Cr substituting for Pt in SnPtS4 in P3m1 (1 in 4) was studied in HSEsol, where its calculated largest E_g near the Fermi energy equals 0.701 eV, its calculated energy of the lowest unoccupied state relative to the highest occupied state equals 0.172 eV, its net μ_spin per cell equals 2 Bohr magnetons and its maximum site-projected spin moment equals 3.134 Bohr magnetons.

W3MoS8 in #25 was studied in PBE, where its calculated largest E_g near the Fermi energy equals 0.930 eV and its calculated energy of the lowest unoccupied state relative to the highest occupied state equals 0.930 eV. As measured, Mo0.25W0.75S2 (alloy, P63/mmc) has an optical gap of 1.9 eV (1 layer, reflectance contrast at room temperature).